CN6O (#62), +2.25% biaxial strain in the (001) plane
functional: r2SCAN+D3(BJ)
remark: doubtful: the pseudopotential, basis or grid may have caused an error
strain energy: 0.048 meV/atom
mean in-plane stress σ_∥ (positive = tensile): 0.578 GPa

wurtzite zinc monosulfide, -3% biaxial strain in the (11-20) plane
functional: PBEsol
average volume per atom: 19 Å^3/atom
measured: unstrained ZnS (P63mc): volume = 19.81 Å³/atom (diffraction)

TiCrSb (Pnma)
functional: r2SCAN
remark: doubtful
near-Fermi-level density of states (DOS, window half-width ≈ 0.4 eV): 0.562 states/eV per atom
G_VRH: 45.78 GPa
isotropic Young's modulus in the Voigt–Reuss–Hill (VRH) scheme: 118.0 GPa
largest local magnetic moment (spin contribution): 3.329 μB
ν_H: 0.289
speed of sound (longitudinal, polycrystalline): 4.798 km/s

Ca2Ag2MnNi7 (Pm)
functional: r2SCAN
⟨d⟩ from the Mn site to its 6 NNs: 2.491 Å

GaAl2P3 (#9), -1% uniaxial strain along [100]
functional: HSE06
calculated lowest direct band-gap energy E_dir: 2.621 eV
directionally averaged hole effective mass (harmonic mean): 0.329 m0
strain energy: 0.932 meV/atom
uniaxial normal stress (compression negative): -1.379 GPa

tungstenite (tungsten(IV) sulfide) (#194), +2.4% shear strain between [1-100] and [0001]
functional: LDA
calculated lowest direct band-gap energy E_dir: 1.836 eV
measured: WS2 (P63/mmc): smallest direct gap = 1.97 eV (roughly, as the A exciton's energy, at an unstated temperature, by spectroscopic ellipsometry, on exfoliated multilayer flakes)

Ca2MgRhO6 (#148)
functional: PBEsol
net spin moment: 0.2 μ_B/atom

Sr2Au4AgSn3 (#115), +1% biaxial strain in the (001) plane
functional: PET-OMat-S (machine-learned potential)
strain energy: 0.313 meV/atom
mean in-plane stress σ_∥ (positive = tensile): 0.183 GPa

Ge2Si9C5 (R3m)
functional: r2SCAN
formation energy per atom: 0.6 eV/atom

PNO (I212121)
functional: PBEsol
average volume per atom: 13 Å^3/atom

ZrPdSb (#62)
functional: HSE06
calculated band gap: 0.0 eV

Ta3MoN2 (#156), -1.5% biaxial strain in the (0001) plane
functional: PBEsol
average volume per atom: 13 Å^3/atom